With rigid-ion Morse (force field), we obtain for Sr₂ZrTiO₆ [Fm-3m, no. 225] (+2% uniaxial strain parallel to [111]) an average volume per atom of 13.3 Å3/atom.
With DFT-LDA, we obtain for TiNiSi2 [P4/mmm] (+1.5% biaxial strain in the (001) plane) a density of states N(E) averaged over approximately E_F ± 0.2 eV of 0.467 states/eV per atom, a strain-induced change in total energy of 4.911 meV per atom and a ⟨σ_∥⟩ (tension positive) of 4.160 GPa.
With DFT (PBE), we obtain for MnGeO₄ [Cmmm, no. 65] (remark: not the ground state) a lowest optical-branch frequency at the BZ center (negative for an imaginary mode) of 107.4 1/cm.
With PBE+D3(BJ), we obtain for Nb₂WMoS₈ [Pmm2, no. 25] a bulk modulus of 57 GPa.
With DFT (PBEsol), we obtain for FeCoO₂ [P2/m, no. 10] (under biaxial strain of -2.25% in the (100) plane) (remark: doubtful: the average over energy may be far from the value at the Fermi level itself, and can even change the other way) a density of states N(E) averaged over approximately E_F ± 0.4 eV of 0.555 states/eV per atom.
With GW (G₀W₀@PBE), we obtain for LiZnN [F-43m] (+1.6% biaxial strain in the (110) plane, other dimensions held) a theoretical minimum direct band gap of 1.187 eV. As measured, unstrained LiZnN (F-43m) has a band gap of 1.98 eV (photoacoustic spectroscopy).
Calculations on Na₂CuSi₂O₆ [P2₁/c, no. 14] with SevenNet-0 (machine-learned potential) yield a heat of formation of -2.16 eV per atom.
Calculations on HfZr₂N₃ [C2/m, no. 12] with r2SCAN meta-GGA yield a density of states N(E) averaged over approximately E_F ± 0.4 eV of 0.315 states/eV per atom.
With DFT (PBE), we obtain for Ni₃Cu₃Sn₂ [Pm, no. 6] a length of lattice vector a of 4.678 Å, a b-axis length of 4.317 Å, a cell length c of 5.418 Å, a calculated density of 9.169 g/cm³, an average distance from each atom to its closest neighbor of 2.602 Å and a lattice parameter β (conventional cell) of 90.06 deg.
With DFT (PBE), we obtain for YNi₄Al [P-6m2, no. 187] a heat of formation of -0.47 eV per atom.
With r2SCAN meta-GGA, we obtain for Mg₂Cd₂SeTe₃ [C2, no. 5] a lowest optical-branch frequency at the BZ center (negative for an imaginary mode) of 45.17 1/cm, a ⟨ε_∞⟩ of 5.854 and a n_∞ (orientational average) of 2.420.
Calculations on monoclinic GaAlO₃ [C2/m, no. 12] with DFT (PBEsol) yield a min. Al–1NN distance of 1.766 Å and a longest Al–neighbour distance in the first coordination sphere of 1.802 Å.
With DFT (PBEsol), we obtain for magnesium metastannate [Pca2₁, no. 29] (keeping the CdSnO₃ lattice) a m_e* of 0.19 m₀.
Calculations on columbite magnesium metaniobate with DFT (PBEsol) yield a longest O–neighbour distance in the first coordination sphere of 2.289 Å.
With rVV10, we obtain for CdI2-type MgI2 [P-3m1] (+1.6% biaxial strain in the (0001) plane) an average volume per atom of 35.3 Å3/atom. In experiments on unstrained MgI2 (P-3m1), the volume is 34.18 Å³/atom (150 K, diffraction).
Calculations on TiSiC2 [R3m] with PBE0 yield a theoretical E_gap of 2.77 eV.